Computed values

Measurements on BaS (Fm-3m) find a density of 4.3 g/cm³ (cubic, 293 K) and a = 6.386 Å (powder, XRD). Calculations on rock-salt BaS with GGA-PBEsol yield a crystallographic density Dx of 4.434 g/cm³, a mean nearest-neighbour distance of 3.166 Å, an a of 6.331 Å and an avg. NN distance at the Ba site (6 neighbors) of 3.166 Å.

With GGA-PBE, we obtain for GaAlPBi (Pmm2) a crystallographic density Dx of 5.277 g/cm³, a mean nearest-neighbour distance of 2.523 Å, an a of 4.189 Å, a b-axis lattice constant of 4.207 Å, a c of 6.011 Å and an avg. NN distance at the P site (4 neighbors) of 2.466 Å.

With GGA-PBEsol, we obtain for Pb3Si2C3 (Pm) a crystallographic density Dx of 7.075 g/cm³, a mean nearest-neighbour distance of 1.947 Å, an a of 5.709 Å, a b-axis lattice constant of 3.747 Å, a c of 8.300 Å and an angle between the a and c axes of the conventional cell of 109.3 °.

Calculations on Pb2SbI (P4/mmm) with GGA-PBE yield a crystallographic density Dx of 7.605 g/cm³, a mean nearest-neighbour distance of 3.262 Å, an a of 4.711 Å, a c of 6.525 Å and an avg. NN distance at the I site (6 neighbors) of 3.308 Å.

Calculations on CaMg2Al2 (Cm) with GGA-PBE yield a crystallographic density Dx of 1.935 g/cm³, a mean nearest-neighbour distance of 2.844 Å, an a of 13.15 Å, a b-axis lattice constant of 4.237 Å, a c of 10.09 Å and an angle between the a and c axes of the conventional cell of 119.4 °.

Calculations on AlSc2N3 (P-3m1) with GGA-PBE yield a crystallographic density Dx of 4.194 g/cm³, a mean nearest-neighbour distance of 2.173 Å, an a of 3.103 Å, a c of 7.545 Å and an avg. NN distance at the Al site (6 neighbors) of 2.121 Å.

Calculations on Hg2CuTi-type Ti2CoSi ((001) biaxial strain, ε = +2%) with GGA-PBE yield a crystallographic density Dx of 5.447 g/cm³, a mean nearest-neighbour distance of 2.626 Å, a min. Co–1NN distance of 2.626 Å, a longest Co–X distance (X = first-shell neighbor) of 2.626 Å and a strain along the (001) plane normal of -1.868 %.

With PBE+D3(BJ), we obtain for Ge2SSe3 (P3m1) a crystallographic density Dx of 5.323 g/cm³, a mean nearest-neighbour distance of 2.527 Å, an a of 3.551 Å, a c of 11.83 Å and an avg. NN distance at the Ge site (6 neighbors) of 2.534 Å.

Experiment gives Si3N4 (P63/m) a density of 3.2 g/cm³ (β, whisker) and a = 7.608, c = 2.911 Å (β (hP14)). Calculations on β-Si3N4 (P63/m) (started as P63/m) with GGA-PBE yield a crystallographic density Dx of 3.130 g/cm³, a mean nearest-neighbour distance of 1.745 Å, an a of 7.664 Å, a c of 2.926 Å and a shortest distance between silicon and a neighbouring atom of 1.743 Å.

Calculations on In3GaAs4 (Cm) with GGA-PBE yield a crystallographic density Dx of 5.272 g/cm³, a mean nearest-neighbour distance of 2.586 Å, an a of 14.26 Å, a b-axis lattice constant of 4.296 Å, a c of 7.455 Å and an angle between the a and c axes of the conventional cell of 99.93 °.

With GGA-PBEsol, we obtain for SnGeO4 (I4_1/a) a crystallographic density Dx of 6.799 g/cm³, a mean nearest-neighbour distance of 1.839 Å, an a of 4.825 Å, a c of 10.71 Å and an avg. NN distance at the Sn site (8 neighbors) of 2.199 Å.

In experiments on La2O3 (P-3m1), the density is 6.51 g/cm³ (theoretical full density). Calculations on La2O3 (Pbcn) with GGA-PBEsol yield a crystallographic density Dx of 6.449 g/cm³, a mean nearest-neighbour distance of 2.369 Å, an a of 8.840 Å, a b-axis lattice constant of 6.141 Å, a c of 6.181 Å and an avg. NN distance at the La site (6 neighbors) of 2.434 Å.